Crystal	Symmetry	System	experiment	Functional	Remark	Result
Fe₃Ni₈Pt	P2/m	neutral Fe_Ni (site 5 of 5), 24 atoms per supercell	-	PBEsol	-	density of electronic states g(E) within roughly 0.4 eV on either side of the Fermi level 0.861 states/eV per atom; spin polarisation of the electronic states near the Fermi level -52.39 %; net magnetic moment of the simulation cell (spin only) 29.79 μB; largest single-site spin moment (m_max) 2.889 μB
Pd₅SSc	P4/mmm	neutral Sᵢ, 28 atoms per supercell	-	rev-vdW-DF2	-	density of electronic states g(E) within roughly 0.4 eV on either side of the Fermi level 0.438 states/eV per atom
B2 RuTi	-	Gd_Ti, 1 out of 16	-	PBEsol	-	density of electronic states g(E) within roughly 0.4 eV on either side of the Fermi level 0.318 states/eV per atom; spin polarisation of the electronic states near the Fermi level -2.53 %; net magnetic moment of the simulation cell (spin only) 7.033 μB; largest single-site spin moment (m_max) 6.868 μB
Mn5Fe3	Cmmm	neutral Fe vacancy (next to 4 Fe and 8 Mn), 32-atom cell	-	r²SCAN	doubtful: the cell may not be fully relaxed	density of electronic states g(E) within roughly 0.4 eV on either side of the Fermi level 0.877 states/eV per atom; spin polarisation of the electronic states near the Fermi level -17.88 %; net magnetic moment of the simulation cell (spin only) 99.32 μB; largest single-site spin moment (m_max) 3.560 μB
D019 Ir₃Mo	-	-	-	r2SCAN+SOC	-	density of electronic states g(E) within roughly 0.4 eV on either side of the Fermi level 0.615 states/eV per atom
BaSi₂	Cmmm	-	-	PBEsol	-	density of electronic states g(E) within roughly 0.4 eV on either side of the Fermi level 0.523 states/eV per atom
L12 Pd₃Ti	-	-	-	optB88-vdW	-	density of electronic states g(E) within roughly 0.4 eV on either side of the Fermi level 0.924 states/eV per atom
InPt₉Sn₂	P4/mmm	Au_Pt (site 3 of 4), 1 out of 36	-	r²SCAN	-	density of electronic states g(E) within roughly 0.4 eV on either side of the Fermi level 0.409 states/eV per atom
PtTiAl3	P3m1	-	-	LAK	-	density of electronic states g(E) within roughly 0.4 eV on either side of the Fermi level 0.587 states/eV per atom
Mo₅V₃	P4/mmm	-	-	mBEEF	-	density of electronic states g(E) within roughly 0.4 eV on either side of the Fermi level 0.612 states/eV per atom
InSe	Pmmn	-	-	HISS	-	density of electronic states g(E) within roughly 0.4 eV on either side of the Fermi level 0.104 states/eV per atom
ScNi5Ga7	C2	neutral Sc-on-Ga antisite (next to 5 Ga, 5 Ni and 2 Sc), 26-atom cell	-	LDA	-	density of electronic states g(E) within roughly 0.4 eV on either side of the Fermi level 0.527 states/eV per atom
MgPdTi	P4/nmm	Ta_Ti, 1 out of 8	-	v2-sregTM	-	density of electronic states g(E) within roughly 0.4 eV on either side of the Fermi level 0.566 states/eV per atom
L21 AlCo₂Fe	-	-	CoFe0.5Al0.5 (Pm-3m): ordered moment 2.68 μB (film, 10 nm, for Fe, 300 K, XMCD sum rules)	LDA	-	density of electronic states g(E) within roughly 0.4 eV on either side of the Fermi level 0.666 states/eV per atom; spin polarisation of the electronic states near the Fermi level -32.63 %; largest single-site spin moment (m_max) 2.627 μB
FeNb₆Rh	Pm3̄	Pt_Rh, 1 out of 4	-	HSE06	doubtful: the average over energy may be far from the value at the Fermi level itself, and can even change the other way	density of electronic states g(E) within roughly 0.4 eV on either side of the Fermi level 0.483 states/eV per atom
CuO₂Sr	Cmcm	Fe_Cu, 1 out of 8	-	r2SCAN+rVV10	-	density of electronic states g(E) within roughly 0.4 eV on either side of the Fermi level 0.141 states/eV per atom; spin polarisation of the electronic states near the Fermi level 18.16 %; net magnetic moment of the simulation cell (spin only) 2.935 μB; largest single-site spin moment (m_max) 2.772 μB
A15 GeV₃	Pm3̄n	Mn_V, 1 out of 24	-	HSE06	doubtful: the cell isn't fully relaxed	density of electronic states g(E) within roughly 0.4 eV on either side of the Fermi level 0.780 states/eV per atom
Au₈Ga₂Mg	P1̄	neutral V_Au (site 1 of 4), 33 atoms per supercell	-	r²SCAN	-	density of electronic states g(E) within roughly 0.4 eV on either side of the Fermi level 0.248 states/eV per atom
SrRhPdP2	I-4m2	In substituting for Pd, 1 in 5	-	PBEsol	-	density of electronic states g(E) within roughly 0.4 eV on either side of the Fermi level 0.557 states/eV per atom
CaGaPdSr	C2	-	-	PBEsol	-	density of electronic states g(E) within roughly 0.4 eV on either side of the Fermi level 0.632 states/eV per atom
Pd₉ZnZr₂	P4/mmm	-	-	HSE06	-	density of electronic states g(E) within roughly 0.4 eV on either side of the Fermi level 0.276 states/eV per atom
HfZr6In	P-6m2	-	-	r²SCAN	-	density of electronic states g(E) within roughly 0.4 eV on either side of the Fermi level 0.892 states/eV per atom
YCoAl5	P4/mmm	Cd substituting for Al (12-fold site), 1 in 20	-	r²SCAN	doubtful: the k-mesh, or the interpolation on it, may be too coarse	density of electronic states g(E) within roughly 0.4 eV on either side of the Fermi level 0.275 states/eV per atom
AlNiTa₄	P4/mcc	-	-	PBEsol	-	density of electronic states g(E) within roughly 0.4 eV on either side of the Fermi level 0.761 states/eV per atom
AlAu₂GaY	P4/nmm	neutral V_Au (4-fold site), 30 atoms per supercell	-	HSE06	-	density of electronic states g(E) within roughly 0.4 eV on either side of the Fermi level 0.399 states/eV per atom
Nb13Au3	Pmmm	neutral Au-on-Nb antisite (site 3 of 6), 32-atom cell	-	PBEsol	-	density of electronic states g(E) within roughly 0.4 eV on either side of the Fermi level 1.003 states/eV per atom
Co₃Ta	P6₃/mmc	-	-	SOGGA11	-	density of electronic states g(E) within roughly 0.4 eV on either side of the Fermi level 1.106 states/eV per atom
AlRu₅Ti₄	P4/mmm	Hf_Ti (14-fold site), 5% Hf substitution	-	PBEsol	-	density of electronic states g(E) within roughly 0.4 eV on either side of the Fermi level 0.296 states/eV per atom
PdTe₄Zr	P3̄m1	neutral V_Pd, 24 atoms per supercell	-	rev-vdW-DF2	-	density of electronic states g(E) within roughly 0.4 eV on either side of the Fermi level 0.569 states/eV per atom
Mo3Co	Pm-3n	Fe substituting for Co, 1 in 8	-	LDA	-	density of electronic states g(E) within roughly 0.4 eV on either side of the Fermi level 1.194 states/eV per atom; spin polarisation of the electronic states near the Fermi level -7.32 %; net magnetic moment of the simulation cell (spin only) 8.145 μB; largest single-site spin moment (m_max) 1.571 μB
AsSn₄Te₇	P3̄m1	S_Te (site 4 of 4), 1 out of 21	-	optB88-vdW	-	density of electronic states g(E) within roughly 0.4 eV on either side of the Fermi level 0.433 states/eV per atom
Sn4S4Se3Te	Pm	neutral S vacancy (site 3 of 4), 24-atom cell	-	HSEsol	-	density of electronic states g(E) within roughly 0.4 eV on either side of the Fermi level 0.067 states/eV per atom